Simulation summary

Calculations on TaMo5 [P-3m1] with HSE06 hybrid DFT yield a K_0 of 275 GPa.
With GLLB-SC, we obtain for ZnSb2Se [R3m] a theoretical band gap E_g of 0.4 eV.
With DFT (PBEsol), we obtain for MgBePb2P2As2 [P1] a G_VRH of 26.11 GPa, an E_VRH of 67.78 GPa, a frequency of the highest optical mode at Γ in the computed cell of 557.6 cm⁻¹, a Poisson's ratio (Hill) of 0.298, a polycrystalline longitudinal sound velocity of 4.025 km s⁻¹ and a polycrystalline transverse sound velocity of 2.159 km s⁻¹.
With PET-MAD-S 1.6 (machine-learned potential), we obtain for VNb2W3 [P4/mmm] a minimum optical phonon frequency ω_min at the Γ point (imaginary modes negative) of 74.05 cm⁻¹.
Calculations on scandium monotelluride [P63/mmc] (at a pressure of 3 GPa) with DFT-LDA yield a mean density of states in a window of roughly ±0.2 eV centred on E_F of 0.493 states/eV per atom.
With HSE06 hybrid DFT, we obtain for Ni3Pb [Pm-3m] (at the lattice parameters of Pt3Pb) a theoretical band gap E_g of 0.0 eV.
With AM05, we obtain for ScHfCu4 [P4/mmm] a mean density of states in a window of roughly ±0.2 eV centred on E_F of 0.440 states/eV per atom.
With MACE-MPA-0 (machine-learned potential), we obtain for CdZnTe2 [P-4m2] an atomic volume of 33 A^3/atom.
Calculations on Sr2Zn2O2SeTe [P3m1] with PET-OMat-S (machine-learned potential) yield a minimum optical phonon frequency ω_min at the Γ point (imaginary modes negative) of 41.84 cm⁻¹, a mean phonon thermal conductivity κ_ph at a temperature of 300 K of 2.839 W m⁻¹ K⁻¹, a phonon thermal conductivity κ_ph in the plane normal to c at room temperature of 3.618 W m⁻¹ K⁻¹, a lattice thermal conductivity in the c direction at room temperature of 1.279 W m⁻¹ K⁻¹ and an average lattice thermal conductivity of the isotopically pure crystal at room temperature of 2.876 W m⁻¹ K⁻¹.
With DFT (PBEsol), we obtain for Zn6S5Te [P3m1] a minimum optical phonon frequency ω_min at the Γ point (imaginary modes negative) of 31.39 cm⁻¹, a mean phonon thermal conductivity κ_ph at a temperature of 300 K of 11.44 W m⁻¹ K⁻¹, a phonon thermal conductivity κ_ph in the plane normal to c at room temperature of 13.42 W m⁻¹ K⁻¹ and an average lattice thermal conductivity of the isotopically pure crystal at room temperature of 12.08 W m⁻¹ K⁻¹.
With DFT (PBEsol), we obtain for LiBeP [P4/nmm] (ε_[001] = +1.5%, uniaxial) a hole conductivity effective mass (directional harmonic mean) of 0.354 m_e, an elastic strain energy of 0.830 meV per atom and a uniaxial stress σ (positive in tension) of 1.594 GPa.
With HSE06 hybrid DFT, we obtain for Li2Al2TeSe3 [C2] a theoretical band gap E_g of 3.5 eV.
With r2SCAN meta-GGA, we obtain for Co4Ni2AlIn5 [I4/mmm] an atomic volume of 14 A^3/atom.
Measurements on Rb2SnCl6 (Fm-3m) find a formation enthalpy of -1529 kJ/mol (powder, 298 K, solution calorimetry). Calculations on rubidium hexachlorostannate(IV) [P-3m1] with HSE06 hybrid DFT yield an E_f of -1.6 eV per atom.
Measurements on unstrained Fe3Ge (Pm-3m) find an ordered moment of 2.2 μB (for Fe, by magnetisation measurements). With PBEsol+SOC, we obtain for Fe3Ge [Fm-3m] (-2.4% uniaxial strain along [111]) a mean density of states in a window of roughly ±0.2 eV centred on E_F of 0.856 states/eV per atom, a maximum atom-resolved spin moment of 2.543 μ_B and a maximum absolute site-resolved orbital moment m_orb of 0.050 μ_B.
With PBEsol+DMFT, we obtain for Fe3GaSn2 [P6/mmm] a largest local d moment surviving at long times in the paramagnet of 1.695 μ_B, a largest instantaneous d-shell moment m_inst of 2.280 μ_B and a quasiparticle mass enhancement factor m*/m_b of 4.446.